First-principles data

| Compound | Symmetry | Case | Functional | Remark | Result | measured |
|---|---|---|---|---|---|---|
| carborundum | #164 | ISPIN = 1 | PBE | - | ρ 3.08 g/cm³; cohesive energy Ec 6.24 eV atom⁻¹ | SiC (moissanite, P63mc): density 3.22 g/cm³ (synthetic); SiC (phase not stated): cohesive energy 1180 kJ/mol |
| MnScTiO4 | #15 | transition: Néel | r2SCAN+U fit to orders | - | Curie-Weiss temperature from energy mapping -51 K | - |
| CoRhIr2 | #123 | - | r²SCAN | - | V/N 13.3 Å3/atom | - |
| GdCr2GeSi | #107 | - | r²SCAN | - | net spin moment 1.42 μB/atom | - |
| La5Al8 | #71 | - | r²SCAN | - | net spin moment 0.00 μB/atom | - |
| Sr2FeSnO6 | #87 | - | r2SCAN+U | - | largest local moment 3.41 μ_B; μ0M 0.38 T; unsigned degree of spin polarisation at EF 100 %; energy change from FM to the most stable non-FM ordering 15 meV per magnetic atom | - |
| NaMo2O4 | #6 | - | PBEsol | - | ρ 5.57 g/cm³; density of states at the Fermi energy 0.08 per eV per atom | - |
| EuTiO3Br | #12 | - | r²SCAN | the magnetic order is undecided | largest local moment 5.94 μ_B; μ0M 0.72 T; energy change from FM to the most stable non-FM ordering 0.0 meV per magnetic atom | - |
| dilithium metasilicate | #36 | - | PBE | - | V/N 10.1 Å3/atom | volume 9.83 Å³/atom (298 K, diffraction) |
| BaFeAs2 | #44 | - | r²SCAN | - | largest local moment 2.96 μ_B; μ0M 0.00 T; energy change from FM to the most stable non-FM ordering -318.4 meV per magnetic atom | - |
| Tl4MnI6 | #229 | - | r2SCAN+U+rVV10 | - | ρ 5.76 g/cm³; energy above the lowest-energy combination of other phases 89 meV per atom | - |
| SrCuGeSi2 | #107 | - | r²SCAN | - | ρ 4.99 g/cm³; cohesive energy Ec 4.05 eV atom⁻¹; density of states at the Fermi energy 0.18 per eV per atom | - |
| potassium cuprate(III) | #63 | - | r²SCAN | - | V/N 17.3 Å3/atom | volume 17.39 Å³/atom (diffraction) |
| RbKAu2Te2 | Pmma | - | HSE06 with spin-orbit coupling | - | difference between the direct and fundamental band gaps (HSE06+SOC) 0.00 eV; HSE06 band gap reduction due to spin-orbit coupling 0.12 eV | - |
| TlOs2O6 | #227 | - | PBE | - | V/N 14.7 Å3/atom | - |
| K2BaSnSe4 | #70 | - | PBE | - | calculated VBM–CBM gap 1.02 eV | - |
| RbNaBe2F6 | Immm | - | r²SCAN | - | elastic shear modulus 10.1 GPa; Young modulus 27.2 GPa | - |
| Li2ZrTeO6 | #146 | - | PBE | - | net spin moment 0.00 μB/atom | - |
| RbNi(SeH)Se | Pnma | - | r2SCAN+rVV10 | - | V/N 24.2 Å3/atom | - |
| aluminum oxide chloride | #137 | - | DD-r2SCANH | - | excess of the smallest direct bandgap over the fundamental bandgap at the DD-r2SCANH level 0.27 eV | - |
| NaRhS2 | #166 | - | PBE | - | V/N 18.0 Å3/atom | - |
| LiTl2CuTe2 | Pmn21 | - | r2SCAN+rVV10 | - | net spin moment 0.00 μB/atom | - |
| TlHgSbTe3 | #166 | - | HSE06 | - | calculated VBM–CBM gap 0.79 eV | - |
| KRu4P4 | Cmmm | - | r2SCAN+rVV10 | - | V/N 21.5 Å3/atom | - |